Calculated properties

According to r2SCAN, the neutral Fe vacancy in Li2Fe3Ir8Al3 (Pm-3m, cubic) has a change in net spin moment caused by a single vacancy of -4.51 Bohr magnetons.

According to r2SCAN, NiIrP6 (Pmmn) has an atomic volume of 15.6 Å³/atom.

At the PBEsol level, Na7O2(PO4) (P213) shows a formation energy of -1.75 eV per atom.

According to HSE06, GeSeF2 (Pna2_1, orthorhombic) has a total magnetic moment per atom of 0.00 Bohr magnetons per atom.

At the PBEsol level, Co2BeSi (Fm-3m) shows a shear modulus μ of 147 GPa and a Young's modulus of elasticity of 368 GPa.

According to r2SCAN, Co47Si23BH (Pm) has a total magnetic moment per atom of 0.50 Bohr magnetons per atom.

According to r2SCAN+rVV10, RbTi2W5Bi (P4/nmm) has an atomic volume of 21.5 Å³/atom.

At the r2SCAN level, the (001) surface of La3NiBi (Pnma) shows a surface energy of 0.75 J/m².

According to r2SCAN, K2Cu3Si4O8Te2 (P-3m1, trigonal) has a shear modulus μ of 15 GPa and a Young's modulus of elasticity of 39 GPa.

At the r2SCAN level, LiGdCu8Cd2Sn4Se4S12 (Pm, monoclinic) shows a calculated band gap of 0.40 eV.

According to r2SCAN, Zr3TaN4 (Cmmm, orthorhombic) has a total magnetic moment per atom of 0.00 Bohr magnetons per atom.

At the r2SCAN level, the (0001) facet of Sc2Zr3Pb2B8 (P-6m2, hexagonal) shows a WF of 4.40 eV.

At the HSE06 level, NaMgSbO4 (I-42d) shows a calculated minimum direct band gap of 4.02 eV.

In experiments on FeTe (P63/mmc), the volume is 17.67 Å³/atom (diffraction). According to r2SCAN, FeTe (Cmme) has an atomic volume of 26.7 Å³/atom.

According to r2SCAN+rVV10, PrCuS2 (P2_1/c, monoclinic) has a shear modulus μ of 43 GPa and a Young's modulus of elasticity of 109 GPa.

According to r2SCAN, the (001) surface of AgCu2PSe4 (I-42m) (remark: may be polar) has a surface energy of 0.64 J/m².

At the r2SCAN+rVV10 level, C2SF6 (Cm) (no spin) shows a calculated minimum direct band gap of 5.35 eV.

According to r2SCAN+rVV10, BaSn3 (P6_3/mmc, hexagonal) has a shear modulus μ of 17 GPa and a Young's modulus of elasticity of 44 GPa.

At the r2SCAN+rVV10 level, In2TiTe4 (I-4, tetragonal) shows a bulk modulus of 27 GPa.

At the r2SCAN level, CsNaSnSi5As6 (P2_1/m, monoclinic) shows an atomic volume of 28.8 Å³/atom.

According to r2SCAN, Zn9GeF20 (C2/m, monoclinic) has a self-trapping energy E_ST of a hole of 1.67 eV and a position of the hole polaron level relative to the valence band edge of 3.20 eV.

According to r2SCAN, La9Si6O26 (P3) has a bulk modulus of 93 GPa.

At the r2SCAN level, Tm3AsSe2 (Immm, orthorhombic) shows a formation energy of -1.92 eV per atom.

At the r2SCAN+rVV10, with faces that a learned potential relaxed and DFT didn't level, KSc21Te32 (P2/m, monoclinic) shows an energy of formation of a 5 nm nanocrystal based on surface slabs optimised with an ML potential instead of DFT of -1.297 eV per atom.